Task: estimate the HSE06 result for PuMn2Si2 [I4/mmm].
Answer: density of states within about 0.2 eV of the Fermi energy 0.386 states/eV per atom, near-EF spin polarization -6.13 % and max. atomic spin moment ms 4.687 μ_B

Task: estimate the HSE06 result for rhombohedral CdAl4As4Se(11-20) surface [R3m, rhombohedral] (8.1 Å thick film).
Answer: avg. NN distance rNN 2.435 Å, film thickness measured between the outermost atomic centers 6.851 Å and smallest interatomic separation 2.352 Å

Task: estimate the PBEsol result for monoclinic palladium selenite (PdSeO3) [C2/m, monoclinic] (remark: doubtful: it includes the strain energy of another functional's geometry).
Answer: formation enthalpy -0.6 eV per atom

Task: estimate the rev-vdW-DF2 result for a neutral V_W center (next to 6 Se) in monoclinic W3MoSSe7 [Cm, monoclinic] (24-atom supercell, referenced to the pure elements).
Answer: ΔEf 4.4 eV

Task: estimate the Stillinger-Weber (force field) result for orthorhombic Cd3Hg2Te5 [Imm2, orthorhombic].
Answer: K0 42 GPa

Task: estimate the r2SCAN+SOC result for a neutral V_C center (site 5 of 6) in trigonal WMoSi4C6 [P3m1, trigonal] (48-atom supercell, referenced to the pure elements) (remark: doubtful: it includes the strain energy of another functional's geometry).
Answer: ΔEf 2.0 eV

Q: What does HISS give for rhombohedral Ti2In2N(10-11) surface [R-3m, rhombohedral] (5.4 Å thick film) (remark: doubtful: it includes the strain energy of another functional's geometry)?
A: The surface energy per unit area is 1.7 J m⁻².

Task: estimate the PBEsol result for a neutral Mg_Al center in monoclinic Mg6ZnAl [C2/m, monoclinic] (32-atom simulation cell).
Answer: density of states within about 0.4 eV of the Fermi energy 0.395 states/eV per atom

Q: What does LDA give for monoclinic Ag5Cu2(100) surface [C2/m, monoclinic] (14.2 Å thick film) (remark: doubtful: it includes the strain energy of another functional's geometry)?
A: The surface energy per unit area is 1.7 J m⁻².

Task: estimate the AM05 result for monoclinic Ca2AgCu2(100) surface [C2/c, monoclinic] (14.2 Å thick film) (remark: doubtful: it includes the strain energy of another functional's geometry).
Answer: surface energy per unit area 1.0 J m⁻²

Q: What does HISS give for trigonal Ca3Mg4Y2(11-20) surface [P-3m1, trigonal] (11.0 Å thick film)?
A: The work function is 3.3 eV.

Task: estimate the HSE06 result for a Ti_Cu center in 3R-LaCuO2 (substituted fraction x = 1/8).
Answer: calculated widest band gap in the vicinity of the Fermi level 1.396 eV, calculated highest occupied to lowest unoccupied eigenvalue gap 1.080 eV and net spin magnetic moment per cell 3 μ_B

Task: estimate the HISS result for tetragonal Ti2V2Mn(110) surface [I4/mmm, tetragonal] (8.5 Å thick film).
Answer: work function 4.8 eV

Task: estimate the MACE-MPA-0 (machine-learned potential) result for monoclinic Sn3PbO8 [Pm, monoclinic] (remark: doubtful: it relaxed to a cell whose proportions differ from the given one's by over 8%).
Answer: mean atomic volume 13 A^3/atom

Q: What does HSE06 give for monoclinic Pt2Au3Ag2 [C2/m, monoclinic]?
A: The density of states within about 0.2 eV of the Fermi energy is 0.302 states/eV per atom.

When CdGeP2 (I-42d) is measured, the volume is 22.15 Å³/atom (diffraction).
Q: What does PET-OMAD-S (machine-learned potential) give for monoclinic cadmium germanium phosphide (CdGeP2) [Cm, monoclinic]?
A: The mean atomic volume is 23 A^3/atom.

Task: estimate the HSE06 result for hexagonal KYO2(11-20) surface [P63/mmc, hexagonal] (6.9 Å thick film).
Answer: surface energy per unit area 1.0 J m⁻²

Q: What does N12 give for tetragonal CaRuCuSi2 [I-4m2, tetragonal] (remark: doubtful: it includes the strain energy of another functional's geometry)?
A: The formation enthalpy is -0.5 eV per atom.

Task: estimate the HSE06 result for orthorhombic Fr4RbBr5(100) surface [Immm, orthorhombic] (5.1 Å thick film).
Answer: avg. NN distance rNN 3.445 Å, film thickness measured between the outermost atomic centers 2.511 Å and smallest interatomic separation 3.275 Å

Task: estimate the r2SCAN result for a neutral C vacancy in Ti3ZnC2 [P63/mmc] (48-atom cell, from the pure elements).
Answer: ΔEf 2.7 eV

Q: What does LDA give for an Ir_Co center in hexagonal WCo [P63/mmc, hexagonal] (substituted fraction x = 1/18) (remark: doubtful: it includes the strain energy of another functional's geometry)?
A: The energy of substitution is 0.2 eV.

Q: What does r2SCAN give for cubic Rh3Sn(111) surface [Pm-3m, cubic] (11.3 Å thick film)?
A: The density of states within about 0.2 eV of the Fermi energy is 0.959 states/eV per atom.

Q: What does HSE06 give for a Fe_Mg center in tetragonal magnesium aluminum oxide (MgAl2O4) [I41/amd, tetragonal] (substituted fraction x = 1/4)?
A: The lattice parameter a is 5.739 Å, the unit-cell parameter c is 8.057 Å, the ⟨dNN⟩ (dopant site, 4-fold coordination) is 1.971 Å and the volume change per atom is 0.654 %.

Q: What does LDA give for orthorhombic Zr3Hf2TiGe2P [Amm2, orthorhombic]?
A: The density of states within about 0.4 eV of the Fermi energy is 0.461 states/eV per atom.